We ran GGA-PBEsol on wolframite-type MgO4W ((100) in-plane biaxial strain of -0.8%) and found that its length of lattice vector a is 4.725 Å, its cell length b is 5.636 Å, its unit-cell parameter c is 4.893 Å, its mass per unit volume is 6.936 g cm⁻³, its mean nearest-neighbor separation is 1.880 Å and its shortest W–neighbor distance in the first coordination shell is 1.803 Å. Experiment gives MgO4W (P2/c) a = 4.689, b = 5.675, c = 4.929 Å (on the paper's own axes). Experiment gives unstrained MgO4W (P2/c) a density of 6.89 g/cm³.
When a 2D sheet of Bi2MnTe4 is calculated with HSE, the ionisation energy is 5.4 eV.
When NaNi4Sb12 (Im-3) is calculated with r²SCAN, the density of states within about 0.4 eV of the Fermi energy is 0.516 states/eV per atom.
When Co2RuSi6 (P-3m1) ((11-20) in-plane biaxial strain of -1%) is calculated with GGA-PBEsol (remark: doubtful), the strain energy is 2.219 meV atom⁻¹.